Calculated properties

LiZnSn2 (P-3m1) was studied in DFT-PBEsol (remark: without LO-TO splitting), where its ω$_{max}$(Γ) equals 363 cm⁻¹. Within rev-vdW-DF2, B$_{2}$NP (P$\bar{6}$m2) is found to have a C$_{44}$ of 8.94 GPa and a Poisson's ratio (Voigt–Reuss–Hill average) of 0.293. Within PET-OMAD-S (machine-learned potential), TiNbGe$_{2}$Si$_{2}$ (C2) (sheared by +2.25% between the [100] and [010] axes) is found to have an energy difference ΔE with respect to the unstrained lattice of 2.273 meV per atom and a shearing stress of 2.212 GPa. cubic SrHfO$_{3}$ (Pm$\bar{3}$m) was studied in GW (G₀W₀@LDA), where its calculated smallest valence-to-conduction band gap at the same k-point equals 6.152 eV. Experiment gives SrHfO3 (Pnma) a band gap of 6.1 eV (film, spectroscopic ellipsometry). cubic SrF2 (Fm-3m) (+1.5% biaxial strain in the (001) plane, other dimensions held) was studied in DFT-PBE, where its direction-averaged hole mass m$_{h}$ (harmonic mean) equals 2.310 mₑ, its energy difference ΔE with respect to the unstrained lattice equals 3.439 meV per atom and its average in-plane stress (tensile positive) equals 2.182 GPa. Within HSE06+D3(BJ)-ATM, Bi4AsO4I (C2/m) is found to have a calculated smallest valence-to-conduction band gap at the same k-point of 0.907 eV. Ge was studied in LAK, where its volume equals 24.3 Å^3/atom. Experiment gives it a volume of 22.63 Å³/atom (298 K, diffraction). Ta2Nb5VN8 (P3m1) (at 9 GPa) was studied in DFT-r2SCAN, where its volume equals 12.3 Å^3/atom.